NaBaP [P$\bar{6}$2m]; LDA; V/N 26.8 A^3/atom [experiment: volume 28.37 Å³/atom (diffraction)]